Computed values

compound  space group  system  method  computed largest gap near E$_F$ [eV]  computed HOMO-LUMO gap [eV]  expt.
Cl$_6$In$_2$RbSc  R3  -  MN15  5.653  5.653  -
Ga$_5$InP$_6$  R3  -  M05-2X  4.410  4.410  -
GeS$_2$ (germanium disulphide)  I-42d  aluminum incorporated on the germanium sublattice, 10% Al-doped  r2SCAN  2.873  0.000  undoped GeS2 (amorphous): optical gap = 3.07 eV (298 K, Tauc gap)
CCdFKO$_3$  P-6c2  -  evGW@r²SCAN  6.560  6.560  CCdFKO3 (P-6m2): optical gap = 5.11 eV (powder, diffuse reflectance)